DFT results

Compound  Space group  Case  lab value  Functional  Remark  Result
A15 Nb3Si  Pm-3n  at 8 GPa  Nb3Si (Pm-3n) at ambient pressure: a = 5.091 Å (X-ray diffraction); Nb3Si (hexagonal) at ambient pressure: density = 7.8 g/cm³  r2SCAN  -  cell parameter a 5.029 angstrom; density ρ 8.013 g/cm3; average nearest-neighbor distance 2.589 angstrom; minimum first-shell coordination distance d_min of Nb 2.514 angstrom; longest Nb bond length in the first coordination shell 3.079 angstrom; (V − V_0)/V_0 -3.863 %
monoclinic In2GeSiO7  Cm, no. 8  +1.5% uniaxial strain along [100]  -  r2SCAN  doubtful  directionally averaged hole effective mass (harmonic mean) 2.250 mₑ
trigonal YScGaN3  P3m1, no. 156  on the lattice of YScInN3  -  GW (G0W0@PBE)  -  calculated band gap E_g 1.68 eV
TiO2(B)  C2/m  -  TiO2 (P42/mnm): volume = 10.39 Å³/atom (300 K, diffraction)  GFN1-xTB (tight binding)  -  cell volume per atom 10.6 Å³ per atom
orthorhombic AuCuSn8  C222, no. 21  -  -  SevenNet-l3i5 (machine-learned potential)  -  cell volume per atom 25.5 Å³ per atom
MoS2  -  two-dimensional structure, +3% biaxial strain in its plane  -  PBE  -  E_vac − E_VBM 5.75 eV
orthorhombic GaAlN2  Pmn21, no. 31  -  -  PBE  -  cell volume per atom 11.2 Å³ per atom
tetragonal ZnSnO2  P4mm, no. 99  -  -  LDA+U  -  calculated direct band gap 1.766 eV
trigonal MgZnO2  P3m1, no. 156  -1.5% biaxial strain in the (0001) plane  -  r2SCAN  -  average high-frequency dielectric constant 3.449; long-wavelength index of refraction (isotropic average) 1.857
rhombohedral RhCo  R-3m, no. 166  -1% uniaxial strain along [1-100]  -  CHGNet 0.3.0 (machine-learned potential)  -  strain energy 0.544 meV atom⁻¹; uniaxial tensile stress (negative in compression) -1.338 GPa
rhombohedral Ti5Mn2C3  R-3m, no. 166  -  -  PBE  -  net magnetization 0.00 Bohr magnetons per atom
tetragonal Pb2TeS  P4/mmm, no. 123  +5.4% shear strain between [110] and [001]  -  PET-OMAD-S (machine-learned potential)  without LO-TO splitting  highest phonon wavenumber at q = 0 (without LO–TO splitting) 101 1/cm